{"formula": "Tl₂InTiCl₆", "sg": "R-3", "case": "iodine-on-chlorine substitution, on 1 of 18 sublattice sites", "xc": "HSE06 hybrid DFT", "remark": "doubtful", "computed widest gap near the Fermi level [eV]": 2.546}
{"formula": "scheelite-type CaMoO₄", "xc": "HLE17", "computed widest gap near the Fermi level [eV]": 3.441, "computed gap between filled and empty levels [eV]": 3.441, "experiment": "band gap = 4.5 eV (tetragonal scheelite, single crystal, optical absorption)"}
{"formula": "HgZn₅Se₃Te₃", "sg": "P3m1", "case": "sulfur-on-selenium substitution (site 2 of 3), on 1 of 12 sublattice sites", "xc": "DD-RSH-CAM", "computed widest gap near the Fermi level [eV]": 1.524, "computed gap between filled and empty levels [eV]": 1.524}
{"formula": "double perovskite Ba₂YSbO₆", "case": "tin-on-antimony substitution, on 1 of 4 sublattice sites", "xc": "GGA-PBEsol", "computed widest gap near the Fermi level [eV]": 3.887, "computed gap between filled and empty levels [eV]": 0.000}
{"formula": "Cd₃Zn₄O₇", "sg": "Cm", "case": "neutral oxygen vacancy defect (site 4 of 7), 28-site supercell", "xc": "HSE06 hybrid DFT", "computed widest gap near the Fermi level [eV]": 1.766, "computed gap between filled and empty levels [eV]": 1.766}
{"formula": "SiGe2N4", "sg": "P21/m", "case": "In substituting for Ge (site 2 of 2), 1 in 8", "xc": "HSE06 hybrid DFT", "computed widest gap near the Fermi level [eV]": 3.201, "computed gap between filled and empty levels [eV]": 0.000, "net spin moment of the cell [μB]": 0.995, "largest spin moment on one atom [μB]": 0.322}
{"formula": "TiSn₃S₄Se₄", "sg": "C2", "case": "phosphorus-on-selenium substitution (site 1 of 2), on 1 of 8 sublattice sites", "xc": "HSE06 hybrid DFT", "remark": "doubtful: the cell isn't fully relaxed", "computed widest gap near the Fermi level [eV]": 0.527, "computed gap between filled and empty levels [eV]": 0.000}
{"formula": "In₄Al₄As₃Sb₅", "sg": "Cm", "xc": "r2SCAN meta-GGA", "computed widest gap near the Fermi level [eV]": 0.621, "computed gap between filled and empty levels [eV]": 0.621}
{"formula": "Mg₂Cd₂Se₃Te", "sg": "C2", "case": "copper-on-cadmium substitution, 12.5% Cu-doped", "xc": "RS-DDH", "computed widest gap near the Fermi level [eV]": 1.327, "computed gap between filled and empty levels [eV]": 1.071, "net spin moment of the cell [μB]": 1, "largest spin moment on one atom [μB]": 0.378}
{"formula": "CsRbCd₂P₂", "sg": "P-3m1", "xc": "GGA-PBEsol", "computed widest gap near the Fermi level [eV]": 0.302, "computed gap between filled and empty levels [eV]": 0.302}
{"formula": "C₃NH₅Br", "case": "iodine-on-bromine substitution in a sheet, 16.7% I-doped", "xc": "sX-LDA", "remark": "doubtful: the cell isn't fully relaxed", "computed widest gap near the Fermi level [eV]": 4.382, "computed gap between filled and empty levels [eV]": 4.382}
{"formula": "Mg₂SiO₄", "sg": "I-42d", "xc": "HSE06 hybrid DFT", "computed widest gap near the Fermi level [eV]": 6.214, "computed gap between filled and empty levels [eV]": 6.214, "experiment": "Mg2SiO4 (forsterite, Pnma): band gap = 8.8 eV (298 K, approximate value)"}
{"formula": "WMo3S4Te4", "sg": "Pmm2", "xc": "sX-LDA", "computed widest gap near the Fermi level [eV]": 0.898, "computed gap between filled and empty levels [eV]": 0.898}
{"formula": "Rb₂Li₂ZrTe₄", "sg": "C2", "xc": "M11", "computed widest gap near the Fermi level [eV]": 7.056, "computed gap between filled and empty levels [eV]": 7.056}
{"formula": "BaGa₂O₄", "sg": "Ama2", "xc": "r2SCAN meta-GGA", "computed widest gap near the Fermi level [eV]": 3.717, "computed gap between filled and empty levels [eV]": 3.717}
{"formula": "NaNbO₃", "sg": "R3c", "case": "neutral fluorine at an interstitial site, 40-site supercell", "xc": "HSE06 hybrid DFT", "computed widest gap near the Fermi level [eV]": 3.344, "computed gap between filled and empty levels [eV]": 3.344, "net spin moment of the cell [μB]": 1, "largest spin moment on one atom [μB]": 0.544, "experiment": "undoped NaNbO3 (Pbcm): band gap = 3.26 eV"}
{"formula": "CuBC₄N₄", "sg": "P-43m", "case": "fluorine-on-carbon substitution, on 1 of 16 sublattice sites", "xc": "HISS", "remark": "doubtful: this method may have relaxed the cell to another structure than the given one", "computed widest gap near the Fermi level [eV]": 2.451, "computed gap between filled and empty levels [eV]": 2.451, "largest spin moment on one atom [μB]": 0.889}
{"formula": "Sc₃InS₆", "sg": "R3", "case": "selenium-on-sulfur substitution (site 2 of 2), on 1 of 24 sublattice sites", "xc": "HSE06 hybrid DFT", "computed widest gap near the Fermi level [eV]": 2.343, "computed gap between filled and empty levels [eV]": 2.343}
{"formula": "GaAl₆P₃As₄", "sg": "Imm2", "xc": "r2SCAN+D4", "computed widest gap near the Fermi level [eV]": 1.780, "computed gap between filled and empty levels [eV]": 1.780}
{"formula": "Ga₈TeSe₆S", "sg": "P3m1", "case": "neutral selenium vacancy defect (site 5 of 6), 48-site supercell", "xc": "DFT-LDA", "computed widest gap near the Fermi level [eV]": 0.226, "computed gap between filled and empty levels [eV]": 0.226}
{"formula": "Ga₆P₅Sb", "sg": "Cm", "case": "indium-on-gallium substitution (site 1 of 4), on 1 of 18 sublattice sites", "xc": "HSE06 hybrid DFT", "computed widest gap near the Fermi level [eV]": 1.156, "computed gap between filled and empty levels [eV]": 1.156}
{"formula": "Sr₂ZnO₂I₂", "sg": "C2/m", "case": "selenium-on-iodine substitution, on 1 of 12 sublattice sites", "xc": "HSE06 hybrid DFT", "computed widest gap near the Fermi level [eV]": 2.845, "computed gap between filled and empty levels [eV]": 1.209, "net spin moment of the cell [μB]": 1, "largest spin moment on one atom [μB]": 0.586}
{"formula": "Al6C3N2", "sg": "R-3m", "case": "In substituting for Al (next to 1 N), 4.17% In", "xc": "HSE06 hybrid DFT", "computed widest gap near the Fermi level [eV]": 0.625, "computed gap between filled and empty levels [eV]": 0.625}
{"formula": "Cu₃V₂O₈", "sg": "P2₁/c", "case": "tungsten-on-vanadium substitution, on 1 of 4 sublattice sites", "xc": "HISS", "remark": "not the ground state; doubtful", "computed widest gap near the Fermi level [eV]": 0.985, "experiment": "undoped Cu3V2O8 (P-1): band gap = 2.18 eV (powder, diffuse reflectance)"}
{"formula": "Sr2HfSnO6", "sg": "P21/c", "xc": "r2SCAN-L", "computed widest gap near the Fermi level [eV]": 4.579, "computed gap between filled and empty levels [eV]": 4.579}
{"formula": "TlCu₂InCl₆", "sg": "R-3", "xc": "HSE06 hybrid DFT", "computed widest gap near the Fermi level [eV]": 2.907, "computed gap between filled and empty levels [eV]": 2.907}
{"formula": "monoclinic CaC₂-III", "case": "germanium-on-carbon substitution (4-fold site), on 1 of 48 sublattice sites", "xc": "HSE06 hybrid DFT", "computed widest gap near the Fermi level [eV]": 2.121, "computed gap between filled and empty levels [eV]": 2.121}
{"formula": "α-Ga2O3", "sg": "R-3c", "xc": "AM05", "computed widest gap near the Fermi level [eV]": 2.734, "computed gap between filled and empty levels [eV]": 2.734, "experiment": "band gap = 5.1 eV (α, corundum)"}
{"formula": "Al₅As₃Se₃", "sg": "Pm", "xc": "RS-DDH", "computed widest gap near the Fermi level [eV]": 2.176, "computed gap between filled and empty levels [eV]": 2.176}
{"formula": "Hf2VSnS8", "sg": "P2/m", "xc": "HSE06+D3(BJ)", "computed widest gap near the Fermi level [eV]": 0.719, "computed gap between filled and empty levels [eV]": 0.719, "largest spin moment on one atom [μB]": 1.086}
{"formula": "Na2YInI6", "sg": "R3", "xc": "r2SCAN+rVV10", "computed widest gap near the Fermi level [eV]": 2.886, "computed gap between filled and empty levels [eV]": 2.886}
{"formula": "orthorhombic CaGeO₃ perovskite", "case": "potassium-on-calcium substitution, 12.5% K-doped", "xc": "DFT-LDA", "computed widest gap near the Fermi level [eV]": 1.788, "computed gap between filled and empty levels [eV]": 0.000}